Computed values

At the LDA level, TiTa5Al2C4 (P3m1) (-1.6% uniaxial strain along [11-20]) shows a density of states within about 0.4 eV of the Fermi level of 0.277 states/eV per atom, an energy relative to the unstrained cell of 4.309 meV/atom and a uniaxial stress, positive in tension of -6.643 GPa.
According to rSCAN, LiPbTiH<sub>6</sub> (P4/nmm) has a density of states within about 0.4 eV of the Fermi level of 0.234 states/eV per atom, a spin polarisation near the Fermi level of 80.04 % and a largest spin moment on one atom of 0.770 μB.
According to LDA, HfNbSi<sub>2</sub>O<sub>8</sub> (P-4m2) (remark: doubtful) has a density of states within about 0.4 eV of the Fermi level of 0.228 states/eV per atom.
At the AM05 level, ThCoSn<sub>4</sub> (Cmcm) shows a density of states within about 0.4 eV of the Fermi level of 0.638 states/eV per atom.
According to GGA-PBE, Hf<sub>2</sub>Zr<sub>3</sub>Ti<sub>2</sub>N<sub>7</sub> (C2/m) has a density of states within about 0.4 eV of the Fermi level of 0.365 states/eV per atom.
According to revPBE, CoCu<sub>4</sub> (P-1) has a density of states within about 0.4 eV of the Fermi level of 0.773 states/eV per atom and a largest spin moment on one atom of 1.522 μB.
At the GGA-PBE level, In<sub>3</sub>Ga<sub>3</sub>NSb<sub>5</sub> (Cm) shows a density of states within about 0.4 eV of the Fermi level of 0.140 states/eV per atom.
According to PBE+rVV10L, black As (at 2 GPa) has a density of states within about 0.4 eV of the Fermi level of 0.149 states/eV per atom.
At the GGA-PBEsol level, Mg<sub>10</sub>GeBi (C2) (+2.4% (001) biaxial strain) shows a density of states within about 0.4 eV of the Fermi level of 0.440 states/eV per atom.
At the PBE+D3(BJ) level, Ti<sub>4</sub>S<sub>5</sub>SeTe<sub>2</sub> (P3m1) (at 2 GPa) (remark: doubtful) shows a density of states within about 0.4 eV of the Fermi level of 0.630 states/eV per atom.
According to GGA-PBE, V<sub>4</sub>AlC<sub>3</sub> MAX phase (under biaxial strain of +4.5% in the (0001) plane, other dimensions fixed) has a density of states within about 0.4 eV of the Fermi level of 0.575 states/eV per atom, an energy relative to the unstrained cell of 64.34 meV/atom and a mean in-plane stress, positive in tension of 20.26 GPa.
According to PW91, Pt<sub>8</sub>Ge<sub>3</sub>Si<sub>5</sub> (Pm) has a density of states within about 0.4 eV of the Fermi level of 0.273 states/eV per atom.
According to GGA-PBE, YPd<sub>3</sub>N<sub>2</sub>I<sub>2</sub> (Cc) has a density of states within about 0.4 eV of the Fermi level of 0.403 states/eV per atom.
At the rev-vdW-DF2 level, ZrTa<sub>3</sub>Nb<sub>4</sub>N<sub>8</sub> (P3m1) (-0.5% (0001) biaxial strain) shows a density of states within about 0.4 eV of the Fermi level of 0.226 states/eV per atom.
At the GGA-PBE level, FeBi (Cmcm) (remark: not the ground state) shows a density of states within about 0.4 eV of the Fermi level of 1.140 states/eV per atom and a largest spin moment on one atom of 2.091 μB.
According to GGA-PBEsol, YFe<sub>3</sub> (R-3m) (-2% (0001) biaxial strain) has a density of states within about 0.4 eV of the Fermi level of 1.049 states/eV per atom, a spin polarisation near the Fermi level of -12.11 %, a largest spin moment on one atom of 1.834 μB, an energy relative to the unstrained cell of 8.015 meV/atom and a mean in-plane stress, positive in tension of -4.487 GPa. As measured, unstrained YFe3 (R-3m) has an ordered moment of 1.77 μB (polycrystal, for Fe, 2 K, mean over Fe sites).
At the WC level, Hf<sub>2</sub>TiNb<sub>4</sub>N<sub>7</sub> (Imm2) shows a density of states within about 0.4 eV of the Fermi level of 0.417 states/eV per atom.
According to r2SCAN+D3(BJ), TaNbMo<sub>2</sub>S<sub>8</sub> (Pm) (uniaxial [010] strain of -2.4%) has a density of states within about 0.4 eV of the Fermi level of 0.462 states/eV per atom, an energy relative to the unstrained cell of 7.209 meV/atom and a uniaxial stress, positive in tension of -5.374 GPa.
According to LAK, Pt<sub>3</sub>NiSi<sub>4</sub> (Cmc2<sub>1</sub>) (-3% (001) biaxial strain) has a density of states within about 0.4 eV of the Fermi level of 0.248 states/eV per atom.
According to r²SCAN, Hf<sub>3</sub>Ti<sub>2</sub>NbN<sub>6</sub> (Amm2) (uniaxial [100] strain of +4.5%) has a density of states within about 0.4 eV of the Fermi level of 0.384 states/eV per atom.
At the r²SCAN level, ScBa<sub>2</sub>Cu<sub>3</sub>O<sub>7</sub> (Pmmm) (at 4 GPa) shows a density of states within about 0.4 eV of the Fermi level of 0.210 states/eV per atom.
According to GGA-PBE, CuInAl (Amm2) (uniaxial [100] strain of +1.5%) has a density of states within about 0.4 eV of the Fermi level of 0.346 states/eV per atom, an energy relative to the unstrained cell of 1.061 meV/atom and a uniaxial stress, positive in tension of 1.171 GPa.
According to GGA-PBEsol, TiSn<sub>3</sub>S<sub>4</sub>Te<sub>4</sub> (C2/m) (sheared by +5.4% between the [100] and [010] axes) has a density of states within about 0.4 eV of the Fermi level of 0.409 states/eV per atom, an energy relative to the unstrained cell of 5.243 meV/atom and a shear stress of 1.151 GPa.
At the vdW-DF level, Ti3ReSe8 (#187) (at 0.5 GPa) shows a density of states within about 0.4 eV of the Fermi level of 0.438 states/eV per atom.